LDA run on BaSr2Al3Si3H3 in R3 finished: atomic volume = 18.6 Å³ per atom
MEAM (force field) run on omega-phase Ti finished: atomic volume = 17.5 Å³ per atom [measured: Ti (P63/mmc): volume 17.66 Å³/atom (diffraction)]
MACE-MPA-0 (machine-learned potential) run on YNi2 in Fd-3m finished: atomic volume = 15.5 Å³ per atom [measured: volume 15.36 Å³/atom (diffraction)]
AM05 run on TaHfCN in P4/mmm finished: atomic volume = 11.1 Å³ per atom
PET-MAD-S 1.6+D3(BJ) (machine-learned potential) run on wurtzite AlN in P63mc, +2% biaxial strain in the (0001) plane finished: atomic volume = 10.6 Å³ per atom [measured: unstrained AlN (P63mc): volume 10.43 Å³/atom (diffraction)]
PBE run on β1-Cu3Al in Fm-3m, at 20 GPa finished: atomic volume = 11.3 Å³ per atom
PET-OMAD-S (machine-learned potential) run on 3R-CuGaO2, -1% biaxial strain parallel to (0001) finished: atomic volume = 10.7 Å³ per atom [measured: unstrained CuGaO2 (R-3m): volume 11.32 Å³/atom (diffraction)]
PBEsol run on KAgF4 in I4/mcm finished: atomic volume = 16.6 Å³ per atom [measured: volume 16.46 Å³/atom (diffraction)]
BLYP run on NiCuAl2 in P4/mmm finished: atomic volume = 13.2 Å³ per atom
r²SCAN run on CaRu2P2 in I4/mmm finished: atomic volume = 16.1 Å³ per atom
PBEsol run on VCoSi in F-43m finished: atomic volume = 12.8 Å³ per atom [measured: VCoSi (Pnma): volume 12.23 Å³/atom (293 K, diffraction)]
r²SCAN run on Li2ZrN2 in P-3m1, -1.6% biaxial strain parallel to (0001) finished: atomic volume = 9.9 Å³ per atom
PBE run on zinc-blende GaSb, at 1 GPa finished: atomic volume = 29.4 Å³ per atom
optB88-vdW run on Ta3AlC in Pm-3m finished: atomic volume = 15.7 Å³ per atom
MEAM (force field) run on C11b Ti2Pd, +1.5% biaxial strain parallel to (001) (remark: doubtful: it relaxed to a cell whose proportions differ from the given one's by over 8%) finished: atomic volume = 16.2 Å³ per atom [measured: unstrained Ti2Pd (I4/mmm): volume 16.00 Å³/atom (diffraction)]
r²SCAN run on Ni3In2S2 in R-3m finished: atomic volume = 16.1 Å³ per atom
PBE run on BN in F-43m, at 16 GPa finished: atomic volume = 5.7 Å³ per atom [measured: BN (F-43m) at ambient pressure: volume 5.91 Å³/atom (diffraction)]
r²SCAN run on B2 IrAl in Pm-3m finished: atomic volume = 13.4 Å³ per atom
PBEsol run on CaCN2 in R-3m, at 20 GPa finished: atomic volume = 11.7 Å³ per atom [measured: CaCN2 (R-3m) at ambient pressure: volume 14.54 Å³/atom (diffraction)]
PBEsol+SOC run on cubic ZrN finished: atomic volume = 11.8 Å³ per atom [measured: volume 11.99 Å³/atom (diffraction)]
PBE run on TiAgCuAl in P4mm finished: atomic volume = 15.4 Å³ per atom
PET-OMAD-S (machine-learned potential) run on LiYSe2 in R-3m finished: atomic volume = 22.2 Å³ per atom
PBEsol run on BeZnS2 in R3m, +1% [0001] uniaxial strain finished: atomic volume = 16.8 Å³ per atom
r²SCAN run on ZrRuPtSi2 in I-4m2 finished: atomic volume = 15.6 Å³ per atom